Computed values

Compound & Symmetry & Functional & Remark & Formation energy from the elements [eV atom⁻¹] & experimental value \\
\hline
BaSr3Cl4F4 & I4mm & PBEsol & - & -3.2 & - \\
In5GaAs2Sb4 & C2 & PBEsol & - & -0.1 & - \\
Nb$_{2}$SnS$_{2}$Se$_{4}$ & P3m1 & HSE06+D3(BJ) & - & -0.8 & - \\
Lu$_{5}$TlWO$_{12}$ & P1 & LDA & doubtful: it includes the strain energy of another functional's geometry & -3.3 & - \\
Ni2CuAl3 & Cmmm & PET-OMat-S (machine-learned potential) & - & -0.5 & - \\
CuAu-ordered CuInS2 & P-4m2 & HSE06 & - & -0.6 & CuInS2 (I-42d): formation enthalpy -222 kJ/mol (give or take 0.034, from 902 to 1,110 K, by Knudsen-cell mass spectrometry) \\
Ag$_{2}$GeTe$_{3}$ & Imm2 & r²SCAN & - & -0.1 & - \\
BaLi$_{2}$SiTe$_{3}$Se & Cm & SevenNet-l3i5 (machine-learned potential) & - & -1.0 & - \\
MnFe$_{2}$Co & I4/mmm & MACE-MPA-0 (machine-learned potential) & - & 0.0 & - \\
InCdGaF$_{6}$ & P312 & LDA & doubtful: it includes the strain energy of another functional's geometry & -2.4 & - \\
NbHf$_{2}$SiC$_{4}$ & P3m1 & MACE-MPA-0 (machine-learned potential) & - & -0.1 & - \\
chalcopyrite-type zinc tin antimonide & - & N12 & - & 0.0 & - \\
HfSi$_{3}$C$_{4}$ & R3m & rev-vdW-DF2 & doubtful: it includes the strain energy of another functional's geometry & -0.2 & - \\
monoclinic aluminum orthoniobate & - & LDA & - & -3.2 & - \\
LaMg2Ag4 & I4/mmm & r2SCAN+rVV10 & - & -0.3 & - \\
NiPt$_{2}$B$_{3}$ & C2/m & PBEsol & - & -0.2 & - \\
LaAgPt$_{2}$Al$_{2}$ & Cccm & r2SCAN-L & - & -0.8 & - \\
CdHg$_{2}$Se$_{2}$Te & Imm2 & r²SCAN & - & -0.4 & - \\
ZnInGaSe2STe & P1 & AM05 & doubtful: it includes the strain energy of another functional's geometry & -0.5 & - \\
ScCu$_{3}$Ga$_{2}$O$_{6}$ & P$\bar{3}$m1 & PBEsol & - & -1.7 & - \\
YScCO & P6$_{3}$mc & MS-B86bl & - & -1.8 & - \\
In$_{2}$Ga$_{2}$BN$_{5}$ & I$\bar{4}$m2 & MACE-MPA-0 (machine-learned potential) & - & -0.1 & - \\
KZnAs & P$\bar{6}$m2 & MACE-MPA-0 (machine-learned potential) & - & -0.5 & - \\
BaNiZnH$_{6}$ & P$\bar{6}$m2 & LDA & - & -0.4 & - \\